proustite (Ag3AsS3): calculated and measured properties

Band gap
- calculated, r2SCAN+D3(BJ): 1.10 eV
- calculated, DFT (LDA): 0.96 eV
- calculated, TPSS: 1.13 eV
- calculated, DD-r2SCANH with spin-orbit coupling: 1.92 eV
- calculated, DFT-PBE: 1.16 eV
- calculated, WC: 0.79 eV
- calculated, vdW-DF-cx: 0.72 eV
- calculated, r2SCAN+rVV10: 1.19 eV
- calculated, PBE0: 2.41 eV
- calculated, hybrid DFT (HSE06): 1.90 eV
- calculated, AM05: 1.04 eV
- calculated, DFT (r2SCAN): 1.33 eV
- calculated, DFT-PBEsol: 0.82 eV
- calculated, SCAN: 1.10 eV
- experiment: 1.85 eV (proustite, powder, diffuse reflectance spectroscopy)
- experiment: 2.0 eV (approximate)
- experiment: 2.01 eV (optical gap, with the transitions taken as indirect, at an unstated temperature, from a Tauc plot)

Direct gap
- calculated, rSCAN: 1.83 eV
- calculated, PBE0: 3.04 eV
- calculated, WC: 1.38 eV
- calculated, r2SCAN+D3(BJ): 1.67 eV
- calculated, DFT (LDA): 1.36 eV
- calculated, hybrid DFT (HSE06): 2.47 eV
- calculated, DFT (r2SCAN): 1.84 eV
- calculated, MS2: 1.78 eV
- calculated, HSE06@PBE: 2.32 eV
- calculated, DFT-PBEsol: 1.41 eV
- calculated, vdW-DF-cx: 1.28 eV
- calculated, DFT-PBE: 1.56 eV
- calculated, TPSS: 1.63 eV
- experiment: 2.17 eV (smallest direct gap, optical absorption)